Calculated properties

* BGaAs2 [P-4m2, No. 115]: GGA-PBE volume 18.6 Å³ per atom
* HfTaC2 [P4/nmm], 2 + 2 superlattice: GGA-PBEsol volume 11.5 Å³ per atom
* RuSiO4 [I41md, No. 109]: PET-OMAD-S (machine-learned potential) volume 9.1 Å³ per atom
* Na [Im-3m]: r²SCAN volume 37.7 Å³ per atom; vs experiment: volume = 37.71 Å³/atom (5 K, diffraction)
* CaAl2C2 [P-3m1, No. 164]: GGA-PBEsol volume 12.8 Å³ per atom
* defect chalcopyrite HgGa2S4 [I-4]: GGA-PBEsol volume 22.2 Å³ per atom; vs experiment: volume = 22.21 Å³/atom (diffraction)
* PbTiS3 [P4mm, No. 99]: DFT-LDA (remark: doubtful: it relaxed to a cell whose proportions differ from the given one's by over 8%) volume 21.4 Å³ per atom
* AlBN2 [P3m1]: PET-OMAD-S (machine-learned potential) volume 8.2 Å³ per atom